Simulation summary

crystal; space group; case; observed; theory; remark; result
Au5GaP; P4/mmm; -; -; r²SCAN+rVV10; -; DOS near E_F (about ±0.2 eV) 0.323 states/eV per atom
Al8Fe4Hf; I4/mmm; at 5 GPa; -; HISS; -; net spin moment 0.7 μB per atom
ordered Si0.5Ge0.4Sn0.1; Imm2; -1.2% [001] uniaxial strain; -; DFT (PBEsol); -; volume per atom 22 Å3/atom
Ag3Fe2Ge; P6_3/mmc; -; -; SevenNet-l3i5 (machine-learned potential); -; "polycrystalline shear modulus in the Voigt-Reuss-Hill approximation 15.15 GPa; modulus of elasticity (Hill average) 42.38 GPa; stiffness matrix element C11 81.26 GPa; stiffness matrix element C12 67.99 GPa; stiffness matrix element C13 49.20 GPa; stiffness matrix element C33 138.5 GPa"
β-nickelous oxalate; -; -; -; r²SCANh; -; calculated band gap 3.9 eV
In6YLu; P4/mmm; -; -; LAK; doubtful; DOS near E_F (about ±0.2 eV) 0.398 states/eV per atom
GaScGe; Cmcm; -; -; HSE06 hybrid DFT; -; "DOS near E_F (about ±0.2 eV) 0.303 states/eV per atom; polycrystalline shear modulus in the Voigt-Reuss-Hill approximation 41.55 GPa; modulus of elasticity (Hill average) 107.5 GPa; Hill-averaged Poisson ratio 0.294; polycrystalline longitudinal sound velocity 4.993 km/s; transverse acoustic velocity v_T in polycrystalline form 2.698 km/s"
Hf8Zn; I4/mmm; at 2 GPa; -; r2SCAN meta-GGA; -; DOS near E_F (about ±0.2 eV) 0.867 states/eV per atom
MnRaTeO6; P312; at 2 GPa; -; DFT (PBEsol); -; volume per atom 15 Å3/atom
WRh2Ga; I4/mmm; -; -; PBEsol+DMFT; -; "maximum long-time d-shell magnetic moment in the paramagnetic phase 0.054 μ_B; largest instantaneous d-electron local moment 1.239 μ_B; quasiparticle mass enhancement 1.060"
Al5Ru6Ti; Cmmm; -; -; r2SCAN meta-GGA; -; "unit cell dimension a 4.241 Å; unit-cell parameter b 12.69 Å; cell length c 6.008 Å; mass density 8.108 g/cm^3; ⟨d_NN⟩ 2.582 Å"
C49 hafnium digermanide; -; -1% [001] uniaxial strain; unstrained HfGe2 (Cmcm): volume = 18.03 Å³/atom (diffraction); r2SCAN meta-GGA; -; volume per atom 18 Å3/atom
Sn2ZrHfS8; C2/m; -; -; HSE06@PBE; -; calculated minimum direct band gap 1.210 eV
Ag2InF5; Cmcm; -0.5% biaxial strain in the (010) plane; -; r2SCAN meta-GGA; -; volume per atom 17 Å3/atom
TiSr3GeO7; I4mm; -; -; MACE-MPA-0+D3(BJ) (machine-learned potential); -; formation energy -3.0 eV/atom
Ti2SiCrC4; P3m1; in the Ti2SiMoC4 lattice; -; HSE06 hybrid DFT; -; max. atomic spin moment m_s 2.156 μ_B
NiCuCl3I; P1; -; -; HSE06 hybrid DFT; not the ground state; max. atomic spin moment m_s 1.652 μ_B
InAlPd2Ta2; P-4m2; -; -; DFT (PBEsol); doubtful: the gap is so narrow that the bands may be inverted; effective mass of electrons 0.25 mₑ
BiLuSi2O7; C2; -; -; r2SCAN meta-GGA; -; "mass density 6.323 g/cm^3; ⟨d_NN⟩ 1.738 Å; unit cell dimension a 6.963 Å; unit-cell parameter b 9.000 Å; cell length c 4.710 Å; β (conventional cell) 100.7 degrees"
GaNiAuSc; P6_3mc; -; -; HSE06 hybrid DFT; -; calculated band gap 0.0 eV
Al3In3As4P2; Cm; -; -; DFT (PBEsol); -; formation energy -0.3 eV/atom
SrMgAg2In2; P-3m1; -0.5% biaxial strain in the (0001) plane; -; PET-OMat-S (machine-learned potential); -; volume per atom 25 Å3/atom
Al6As5Sb; P3m1; -; -; r2SCAN meta-GGA; -; "transverse acoustic velocity v_T in polycrystalline form 3.331 km/s; θ_D from the mean sound velocity 382.3 K"
RbKMg2BiSb; Amm2; -; -; rMS-RPBEl; doubtful: it includes the strain energy of another functional's geometry; formation energy -0.5 eV/atom
W4Se5Te3; P3m1; -; -; vdW-DF2; doubtful: it includes the strain energy of another functional's geometry; formation energy 0.0 eV/atom
SnIn3Cu12; P4/mmm; -; -; HSE06 hybrid DFT; -; formation energy 0.0 eV/atom
Rb2SeCl4Br2; I4/mmm; -; -; DFT (PBEsol); -; formation energy -1.2 eV/atom
Al2SbBi; R-3m; -; -; HSE06 hybrid DFT; -; calculated band gap 0.0 eV
Sn2Sb2Te3S2; Cm; -4.5% (100) biaxial strain; -; DFT-LDA; -; "E_strained − E_unstrained 45.05 meV/atom; mean in-plane stress σ_∥ (positive = tensile) -5.470 GPa"
bismuth oxyselenide (Bi2O2Se); I4/mmm; -; electron mass = 0.14 m_e (body-centred tetragonal, single crystal, in the basal plane, 10 K, ARPES); DFT (PBEsol); -; effective mass of electrons 0.16 mₑ
CsAuS; Cmcm; -; -; HSE06 hybrid DFT; -; "unit cell dimension a 7.098 Å; unit-cell parameter b 8.589 Å; cell length c 6.954 Å; mass density 5.670 g/cm^3; ⟨d_NN⟩ 2.735 Å"
bismuth cobaltate (BiCoO3); R3m; -; -; DFT (PBEsol); -; net spin moment 0.3 μB per atom